{"formula": "V6Ru7", "sg": "R-3m, #166", "case": "uniaxially strained by +0.75% along [0001]", "xc": "DFT-r2SCAN", "lattice constant a [Å]": 4.750, "lattice constant c [Å]": 26.84, "density [g/cm³]": 9.626, "mean distance to the nearest neighbour [Å]": 2.490, "shortest distance from Ru to its first shell of neighbours [Å]": 2.383, "longest distance from Ru to its first shell of neighbours [Å]": 2.993}
{"formula": "Np3Te4", "sg": "I-43d, #220", "experiment": "a = 9.4 Å (Th3P4 type)", "xc": "DFT-PBEsol", "lattice constant a [Å]": 9.133, "density [g/cm³]": 10.65, "mean distance to the nearest neighbour [Å]": 3.096}
{"formula": "TiSi2-type TiGe2", "case": "uniaxially strained by +1% along [100]", "experiment": "TiGe2 (Fddd): a = 8.618, b = 5.037, c = 8.796 Å (powder XRD, on the paper's own axes); unstrained TiGe2 (TiSi2 type, Fddd): density = 6.69 g/cm³ (X-ray)", "xc": "DFT-r2SCAN", "lattice constant a [Å]": 5.095, "lattice constant b [Å]": 8.623, "lattice constant c [Å]": 8.710, "density [g/cm³]": 6.703, "mean distance to the nearest neighbour [Å]": 2.617, "shortest distance from Ge to its first shell of neighbours [Å]": 2.617}
{"formula": "MoNi9As2", "sg": "P4/mmm, #123", "case": "(110) biaxial strain, ε = +3.6%", "xc": "DFT-r2SCAN", "lattice constant a [Å]": 3.574, "lattice constant c [Å]": 11.21, "density [g/cm³]": 8.993, "mean distance to the nearest neighbour [Å]": 2.448, "shortest distance from Ni to its first shell of neighbours [Å]": 2.447, "longest distance from Ni to its first shell of neighbours [Å]": 2.682}